Calculated properties

According to HSEsol, AgIn3Sb2Te2 (P-4m2) has a formation energy from the elements of -0.3 eV/atom.
At the DFT (r2SCAN) level, BaPd4Sn2 (I4/mcm) shows a formation energy from the elements of -0.7 eV/atom.
According to DFT (r2SCAN), Sr2OsTaO6 (#12) has a formation energy from the elements of -2.7 eV/atom.
According to DFT (r2SCAN), Heusler Co2ZnGe has a formation energy from the elements of 0.0 eV/atom.
According to DFT (PBEsol), DyCoSn (#62) has a formation energy from the elements of -0.5 eV/atom.
According to r2SCAN+rVV10, Pb2YSbO6 (#15) has a formation energy from the elements of -2.1 eV/atom.
At the r2SCAN+rVV10 level, AlI2Cl5 (#31) shows a formation energy from the elements of -0.9 eV/atom.
At the vdW-DF3-opt2 level, 1T-WS2 (#164) shows a formation energy from the elements of -0.6 eV/atom. When WS2 (P63/mmc) is measured, the formation enthalpy is -259.4 kJ/mol (thermochemical tables).
According to DFT (r2SCAN), SmFe2Ge2 (#139) has a formation energy from the elements of -0.5 eV/atom.
At the DFT (r2SCAN) level, Ti3CN2 (#164) shows a formation energy from the elements of -1.6 eV/atom.
According to DFT (r2SCAN), YAuAl2 (#63) has a formation energy from the elements of -0.7 eV/atom.
According to DFT (r2SCAN), CdAsP (#33) has a formation energy from the elements of -0.2 eV/atom.
According to DFT (r2SCAN), In3PTe3 (Cc) has a formation energy from the elements of -0.4 eV/atom.
According to DFT (r2SCAN), ZnAlAsSe (#160) has a formation energy from the elements of -0.7 eV/atom.
According to DFT (r2SCAN), TiRhZn (#164) has a formation energy from the elements of -0.6 eV/atom.
At the HSEsol level, Ga2GeTe (I-42d) shows a formation energy from the elements of -0.2 eV/atom.
According to DFT (r2SCAN), BaPbTeO6 (P312) has a formation energy from the elements of -1.6 eV/atom.
At the r2SCAN+rVV10 level, AgGaTeSe (#24) shows a formation energy from the elements of -0.4 eV/atom.
According to DFT (r2SCAN), rock-salt PbSe (Fm-3m) has a formation energy from the elements of -0.7 eV/atom. Experiment gives it a formation enthalpy of -102.9 kJ/mol (298 K).
At the r2SCAN+rVV10 level, HgTe (#216) shows a formation energy from the elements of -0.2 eV/atom. When it is measured, the formation enthalpy is -33.9 kJ/mol (298 K).
At the vdW-DF-cx level, ordered GaSe0.5S0.5 (#156) shows a formation energy from the elements of -0.4 eV/atom.
At the hybrid DFT (HSE06) level, ordered Mg0.5Hg0.25Zn0.25Se (#121) shows a formation energy from the elements of -1.0 eV/atom.
According to r2SCAN+rVV10, Ag2CdGeTe4 (#82) has a formation energy from the elements of -0.2 eV/atom.
At the hybrid DFT (HSE06) level, Ag3TaS4 (#215) shows a formation energy from the elements of -0.6 eV/atom.
According to DFT (r2SCAN), Tc3P (#121) has a formation energy from the elements of -0.4 eV/atom.
According to DFT (PBEsol), Pd3Sn4 (C2/m) has a formation energy from the elements of -0.5 eV/atom.
At the DFT (r2SCAN) level, Ca2Ni3O8 (#12) shows a formation energy from the elements of -1.7 eV/atom.
According to DFT (r2SCAN), Y2MnCo2 (#71) has a formation energy from the elements of -0.1 eV/atom.
At the DFT (r2SCAN) level, TmRh3C (Pm-3m) shows a formation energy from the elements of -0.6 eV/atom.
At the HSE06+D3 level, 1T-GeS2 shows a formation energy from the elements of -0.3 eV/atom. Measurements on GeS2 (P21/c) find a formation enthalpy of -125 kJ/mol (at 298 K, by fluorine bomb calorimetry).
According to DFT (r2SCAN), V2SiO5 (#2) has a formation energy from the elements of -2.8 eV/atom.
According to r2SCAN+rVV10, Ba4GaSn3 (#25) has a formation energy from the elements of -0.8 eV/atom.